First-principles data

crystal, symmetry, system, method, result, expt.
Ca3WO6, "P2_1/c, no. 14", compare: structure, RPBE, volume in RPBE 13.60 Å³ per atom; formation energy in RPBE -2.638 eV per atom, "volume = 12.91 Å³/atom (diffraction), formation enthalpy = -2930 kJ/mol (298 K, thermochemical tables)"
Heusler MgNi2Sn, -, compare: unasked, RPBE, volume in RPBE 15.21 Å³ per atom; formation energy in RPBE -0.242 eV per atom, volume = 14.17 Å³/atom (diffraction)
ThRu3Si2, "P6/mmm, no. 191", compare: mixture, RPBE, volume in RPBE 16.82 Å³ per atom; formation energy in RPBE -0.723 eV per atom, -
LiFeSi2O6, "P2_1, no. 4", compare: structure, RPBE, volume in RPBE 27.77 Å³ per atom; formation energy in RPBE -2.149 eV per atom; largest moment on an atom in RPBE 3.60 μB, LiFeSi2O6 (C2/c): volume = 10.39 Å³/atom (diffraction)